Computed values

As4SeO7 [P-1], on the lattice of P4SeO7 | HSE06+D3(BJ) | calculated E_g^dir 2.992 eV
δ-GaSe [P63mc] | RS-DDH | calculated E_g^dir 1.902 eV; vs expt.: GaSe (P63mc): band gap = 2.3 eV (film, 3 layers, 77 K, scanning tunnelling spectroscopy)